Simulation summary

According to PET-MAD-S 1.6 (machine-learned potential), SnSi5C6 (No. 115) has a compression modulus of 195 GPa.

According to HSE06@PBE, Ta2MoO8 (No. 35) (at 10 GPa) has a calculated minimum vertical band gap of 3.358 eV.

At the PBEsol level, Co4MnVS8 (No. 160) (remark: doubtful) shows a formation enthalpy of -0.6 eV/atom.

At the PBEsol level, LaAlS3 (R-3c) (+1.5% uniaxial strain along [1-100]) shows a V/N of 20 Å³ per atom.

According to PBEsol+DMFT, Nb2AgTe4 (No. 156) has a calculated band gap of 0.0 eV.

According to HSE06, Ca2CrSbO6 (No. 12) (spins up-up-down) has a calculated band gap of 3.6 eV.

At the rVV10 level, C20H8N2S4 (No. 4) (at 6 GPa) shows a V/N of 10 Å³ per atom. As measured, C20H8N2S4 (P21) at ambient pressure has a volume of 12.16 Å³/atom (298 K, diffraction).

At the r²SCAN level, Mg5Sc3 (No. 65) shows a density of electronic states g(E) within roughly 0.2 eV on either side of the Fermi level of 0.788 states/eV per atom, a polycrystalline shear modulus in the Voigt-Reuss-Hill approximation of 29.81 GPa, an E_Hill of 74.26 GPa, a Poisson's ratio (Voigt–Reuss–Hill average) of 0.246, a longitudinal sound velocity v_l (polycrystalline) of 6.185 km s⁻¹ and a polycrystalline transverse sound velocity of 3.591 km s⁻¹.

At the HSE06+D3(BJ) level, C10H10Fe (P21/c) (at 1 GPa) shows a calculated band gap of 4.9 eV.

At the r2SCAN+rVV10 level, CCl3F3Si (No. 12) (remark: doubtful) shows a m_h* (harmonic average over directions) of 2.498 m₀.

At the r2SCAN+rVV10 level, Ru4NiAl5 (No. 12) (+1.5% uniaxial strain along [010]) shows a V/N of 13 Å³ per atom.

At the vdW-DF2 level, Hf5TaVC3 (P3m1) (at 4.5 GPa) shows a magnetization M of 0.1 Bohr magnetons per atom.